DFT results

DFT-PBE predicts that WO3 in Pm-3m (-1% uniaxial strain along [110]) has a volume of 14 Å³/atom. In experiments on unstrained WO3 (P21/c), the volume is 13.24 Å³/atom (diffraction).
PET-OMAD-S (machine-learned potential) predicts that MoTaCN in Cm has a volume of 10 Å³/atom.
MACE-MPA-0 (machine-learned potential) gives IrPt2NiSi4 in Pm a volume of 14 Å³/atom.
PET-OMAD-S (machine-learned potential) gives InSc4N5 in I4/mmm a volume of 11 Å³/atom.
DFT-PBE gives FeTiO3 in R3c a volume of 10 Å³/atom. Experiment gives FeTiO3 (R-3) a volume of 10.53 Å³/atom (diffraction).
LAK predicts that ZrCd in P4/nmm has a volume of 23 Å³/atom.
PBEsol+D3 gives AlCl3 in C2/m (-2% biaxial strain in the (001) plane) a volume of 21 Å³/atom. As measured, unstrained AlCl3 (C2/m) has a volume of 22.09 Å³/atom (diffraction).
DFT (LDA) gives InBi3S3Se3 in R3m a volume of 25 Å³/atom.